DFT results

SevenNet-0 (machine-learned potential) predicts that Hf5O6Zr (P-6) (+4.5% shear deformation between [1-100] and [0001]) has a lowest optical phonon at the zone centre (negative if imaginary) of 79.06 cm⁻¹. PBEsol gives Cs2KRbAgAuP2 (P1) a hole mass (harmonic mean over directions) of 1.422 m_e, a shear modulus (Hill average) of 9.15 GPa, a Young's modulus (Hill average) of 24.07 GPa, a highest zone-centre vibration of the computed cell of 300.5 cm⁻¹, an energy of mixing from Cs2KRbAu2P2 and Cs2KRbAg2P2 in the Pm structure of -1.792 meV/atom and a Poisson's ratio (Hill average) of 0.315. PBEsol gives ScTiCuGa (P4mm) an elastic Debye temperature of 345.2 K. PET-OMat-S (machine-learned potential) predicts that Mg2Cd5Te7 (Imm2) has a shear modulus (Hill average) of 12.44 GPa, a Young's modulus (Hill average) of 33.36 GPa, a Poisson's ratio (Hill average) of 0.341, a longitudinal speed of sound in a polycrystal of 3.220 km/s, a transverse speed of sound in a polycrystal of 1.580 km/s and an elastic Debye temperature of 160.3 K. r2SCAN predicts that CaO8SZr2 (Cmmm) has a volume of 11.4 Å³/atom. PBEsol predicts that Cu2Ga2MgY (P-3m1) has a density of states within about 0.2 eV of the Fermi level of 0.497 states/eV per atom, a shear modulus (Hill average) of 50.65 GPa, a Young's modulus (Hill average) of 127.8 GPa, an elastic constant C11 of 180.8 GPa, an elastic constant C12 of 69.05 GPa and an elastic constant C13 of 51.70 GPa. B1WC predicts that AlNaS2 (R-3m) has a volume of 21.0 Å³/atom. WC predicts that CaYIr4 (F-43m) (+3% biaxial strain in the (001) plane) has a density of states within about 0.2 eV of the Fermi level of 0.911 states/eV per atom, an energy relative to the unstrained cell of 24.00 meV/atom and a mean in-plane stress, positive in tension of 7.122 GPa. PBEsol predicts that GaGe2Mn2Zn (Cmcm) has a Poisson's ratio (Hill average) of 0.269, a longitudinal speed of sound in a polycrystal of 5.468 km/s, a transverse speed of sound in a polycrystal of 3.074 km/s and an elastic Debye temperature of 419.6 K. r²SCAN+D3(BJ)-ATM predicts that Cl4LiY (C2/m) (-1% uniaxial deformation along [010]) has an energy relative to the unstrained cell of 0.405 meV/atom and a uniaxial stress, positive in tension of -0.519 GPa. WC gives MoReV2 (F-43m) a density of states within about 0.2 eV of the Fermi level of 0.491 states/eV per atom and a mean Fermi velocity of 5.679 10⁵ m/s. mBEEF gives cobalt monoboride (P6_3/mmc) a density of states within about 0.2 eV of the Fermi level of 0.174 states/eV per atom and a mean Fermi velocity of 5.581 10⁵ m/s. HSE06 predicts that GaMg2N4P (Pmn2_1) (biaxial ε∥ = +1.6%, (001) plane) has a computed smallest direct gap of 3.846 eV. PBEsol predicts that AsK4Na2P (P-6m2) has a volume of 30.7 Å³/atom. r2SCAN predicts that InAl4P3As2 (Imm2) has a lowest optical phonon at the zone centre (negative if imaginary) of 70.14 cm⁻¹. PBEsol gives BaCu4La (P6/mmm) a volume of 21.6 Å³/atom. AM05 gives NbNi2Si2 (I4/mmm) an energy of formation of -0.69 eV/atom. MACE-MPA-0+D3(BJ) (machine-learned potential) gives oxalic acid (P2_1/c) (1 GPa) (remark: doubtful: it relaxed to a cell whose proportions differ from the given one's by over 8%) a volume of 10.2 Å³/atom. Experimentally, C2H2O4 (P21/c) at ambient pressure has a volume of 9.81 Å³/atom (298 K, diffraction). TPSS gives AgCdSr2 (Amm2) (at the lattice parameters of Sr2AgZn) a density of states within about 0.2 eV of the Fermi level of 0.675 states/eV per atom and a mean Fermi velocity of 4.313 10⁵ m/s. PBEsol0 predicts that Ca2FeO3 (P-3m1) has a net moment of 0.67 μB/atom. PET-OMat-S (machine-learned potential) gives AgAl3Ti2 (Cmmm) (biaxial ε∥ = -0.75%, (010) plane) an energy relative to the unstrained cell of 0.839 meV/atom and a mean in-plane stress, positive in tension of -1.214 GPa. r2SCAN predicts that Zr2MoAu (P4/mmm) has a volume of 19.2 Å³/atom. CHGNet 0.3.0 (machine-learned potential) gives magnetite (Fe3O4) (Fd-3m) (remark: without LO-TO splitting) a top optical phonon of 707 cm-1. In experiments on it, the highest zone-centre phonon is 670 cm⁻¹ (cubic spinel (above Verwey transition), single crystal, 150 K, polarized Raman scattering). HSE06 gives Be3S3SeZn (P3m1) a volume of 16.4 Å³/atom. PBEsol predicts that IrNbP (P-62m) has an elastic constant C33 of 329.0 GPa, an elastic constant C44 of 125.1 GPa, a Poisson's ratio (Hill average) of 0.324, a longitudinal speed of sound in a polycrystal of 5.749 km/s, a transverse speed of sound in a polycrystal of 2.936 km/s and an elastic Debye temperature of 403.7 K. PBEsol predicts that InO2Sn (R-3m) has an elastic constant C33 of 285.3 GPa, an elastic constant C44 of 26.19 GPa, a Drude plasma energy (mean over directions) of 5.548 eV, a Drude plasma energy (in the basal plane) of 6.618 eV, a Drude plasma energy (along c) of 2.176 eV and a resistivity times mean free path, ρλ (mean over directions) of 18.96 10⁻¹⁶ Ω m². HSE06 gives CsRbPb2Br6 (Pmn21) a computed band gap of 3.68 eV. r2SCAN gives CsLiMnTe2 (I-4m2) (biaxial ε∥ = +1.6%, (001) plane) (remark: not the ground state) a largest spin moment on one atom of 4.567 μB, an energy relative to the unstrained cell of 2.181 meV/atom and a mean in-plane stress, positive in tension of 0.647 GPa. PBEsol predicts that BiIn2Ni3 (P-6m2) has a lowest optical phonon at the zone centre (negative if imaginary) of 81.98 cm⁻¹. r²SCAN+D3(BJ) gives InO6Sc3Y2 (C2/m) a volume of 16.1 Å³/atom. LAK gives Ag2Au2O4PbSn (C2) (remark: doubtful) a hole mass (harmonic mean over directions) of 0.534 m_e. PBEsol gives indium antimonide-IV (Cmcm) (+2.4% uniaxial deformation along [001]) a lowest optical phonon at the zone centre (negative if imaginary) of 15.39 cm⁻¹.